| crystal | space group | method | result | experiment |
|---|---|---|---|---|
| Ba2CuCl6 | P21/c | r2SCAN+rVV10 shifted to the HSE06 gap | refractive index at 589 nm for light polarized along b 1.78; n(589 nm) at 6° from the a axis 1.82; index of refraction at 589 nm almost perpendicular to the ab-plane 1.87 | - |
| rhombohedral Ba<sub>2</sub>PbB<sub>6</sub>O<sub>12</sub> | R-3c | r2SCAN shifted to the HSE06 gap | n(E ⊥ c) at 589 nm 1.76; index of refraction for c-polarized light (589 nm) 1.68 | - |
| Ag2MgGeTe4 | I-42m | r2SCAN+rVV10 shifted to the HSE06 gap | n(E ⊥ c) at 589 nm 2.71; index of refraction for c-polarized light (589 nm) 3.16 | - |
| triclinic C<sub>12</sub>H<sub>26</sub>Cl<sub>2</sub>N<sub>2</sub>O<sub>2</sub> | P-1 | r2SCAN+rVV10 shifted to the HSE06 gap | refractive index at 19° from [001] at a wavelength of 589 nm 1.63; n(589 nm) at 29° from the a axis 1.63; refractive index at 589 nm for light polarized at 9° to b 1.65 | - |
| CdBeSe2 | Pna21 | r2SCAN shifted to the HSE06 gap | a-axis refractive index at 589 nm 2.53; refractive index at 589 nm for light polarized along b 2.61; index of refraction for c-polarized light (589 nm) 2.60 | - |
| orthorhombic Pb<sub>2</sub>(CO<sub>3</sub>)F<sub>2</sub> | Pbcn | r2SCAN shifted to the HSE06 gap + SOC | a-axis refractive index at 589 nm 2.04; refractive index at 589 nm for light polarized along b 2.04; index of refraction for c-polarized light (589 nm) 1.91 | - |
| orthorhombic C<sub>5</sub>H<sub>5</sub>CuN<sub>4</sub> | Pca2<sub>1</sub> | r2SCAN+rVV10 shifted to the HSE06 gap | a-axis refractive index at 589 nm 2.07; refractive index at 589 nm for light polarized along b 2.14; index of refraction for c-polarized light (589 nm) 1.82 | - |
| Pb2ZrTiO6 | P4mm | r2SCAN shifted to the HSE06 gap | n(E ⊥ c) at 589 nm 2.46; index of refraction for c-polarized light (589 nm) 2.45 | PbZr0.5Ti0.5O3 (alloy, P4mm): refractive index 2.54 (film, ellipsometry at 633 nm) |
| Li(NH3)2Cl | C2/c | r2SCAN+rVV10 shifted to the HSE06 gap | refractive index at 589 nm normal to the ab plane 1.53; a-axis refractive index at 589 nm 1.55; refractive index at 589 nm for light polarized along b 1.55 | - |
| trigonal LiMnFeF<sub>6</sub> | P321 | r2SCAN+U shifted to the HSE06 gap | n(E ⊥ c) at 589 nm 1.66; index of refraction for c-polarized light (589 nm) 1.68 | - |
| NiPtF6 | P-31c | r2SCAN+U shifted to the HSE06 gap | n(E ⊥ c) at 589 nm 1.79; index of refraction for c-polarized light (589 nm) 1.81 | - |
| RbK3Cd2Sn2 | Pm | r2SCAN shifted to the HSE06 gap | refractive index at 37° from [001] at a wavelength of 589 nm 2.53; refractive index at 589 nm for light polarized along b 4.40; n(589 nm) at 51° from the a axis 5.10 | - |
| monoclinic Ba<sub>2</sub>Ir<sub>3</sub>O<sub>8</sub> | C2/m | r2SCAN shifted to the HSE06 gap | refractive index at 589 nm for light polarized at 14° to b 2.16; n(589 nm) at 13° from the a axis 2.06; refractive index at 16° from [001] at a wavelength of 589 nm 2.74 | - |
| trigonal NaTlZnF<sub>6</sub> | P-31c | r2SCAN shifted to the HSE06 gap | n(E ⊥ c) at 589 nm 1.54; index of refraction for c-polarized light (589 nm) 1.49 | - |
| monoclinic Cs<sub>3</sub>Na<sub>2</sub>NpS<sub>6</sub> | C2/m | r2SCAN shifted to the HSE06 gap + SOC | n(589 nm) at 21° from the a axis 2.33; refractive index at 589 nm for light polarized along b 2.34; refractive index at 37° from [001] at a wavelength of 589 nm 2.45 | - |
| SrLaAgTeS2 | Cmcm | r2SCAN+rVV10 shifted to the HSE06 gap | a-axis refractive index at 589 nm 2.73; refractive index at 589 nm for light polarized along b 2.67; index of refraction for c-polarized light (589 nm) 2.68 | - |
| monoclinic C<sub>14</sub>H<sub>10</sub>Ag<sub>2</sub>N<sub>2</sub>O<sub>9</sub> | C2/c | r2SCAN+rVV10 shifted to the HSE06 gap | refractive index at 589 nm nearly parallel to a* 1.70; refractive index at 589 nm for light polarized along b 2.00; refractive index at 8° from [001] at a wavelength of 589 nm 2.05 | - |
| triclinic RbMnO<sub>2</sub> | P-1 | r2SCAN+U shifted to the HSE06 gap | refractive index at 589 nm for light polarized at 26° to b 1.74; n(589 nm) at 34° from the a axis 1.91; refractive index at 3° from [001] at a wavelength of 589 nm 2.05 | - |
| monoclinic lanthanum(III) sulfide | P2<sub>1</sub>/m | r2SCAN+rVV10 shifted to the HSE06 gap | RI (589 nm, ⊥ bc plane) 2.60; refractive index at 589 nm for light polarized along b 2.61; index of refraction for c-polarized light (589 nm) 2.63 | La2S3 (phase not stated): refractive index 2.85 (at 589 nm) |
| monoclinic Co<sub>3</sub>Pa(BO<sub>3</sub>)<sub>4</sub> | C2 | r2SCAN+U shifted to the HSE06 gap | refractive index at 589 nm nearly parallel to a* 2.12; refractive index at 589 nm for light polarized along b 2.27; refractive index at 3° from [001] at a wavelength of 589 nm 2.69 | - |
| monoclinic Ba<sub>2</sub>MnO<sub>3</sub> | C2/c | r2SCAN+U shifted to the HSE06 gap | n(589 nm) at 14° from the a axis 2.06; refractive index at 11° from [001] at a wavelength of 589 nm 2.07; refractive index at 589 nm for light polarized along b 2.09 | - |
| orthorhombic RbMgAuTe<sub>2</sub> | Cmme | r2SCAN+rVV10 shifted to the HSE06 gap | a-axis refractive index at 589 nm 2.50; refractive index at 589 nm for light polarized along b 2.62; index of refraction for c-polarized light (589 nm) 2.63 | - |
| orthorhombic C₄H₄AgN₃O₂ | Pca2₁ | r2SCAN+rVV10 shifted to the HSE06 gap | a-axis refractive index at 589 nm 1.65; refractive index at 589 nm for light polarized along b 1.88; index of refraction for c-polarized light (589 nm) 1.79 | - |
| C8H15Cl3HgN2 | Cc | r2SCAN+rVV10 shifted to the HSE06 gap | refractive index at 26° from [001] at a wavelength of 589 nm 1.68; n(589 nm) at 11° from the a axis 1.76; refractive index at 589 nm for light polarized along b 1.78 | - |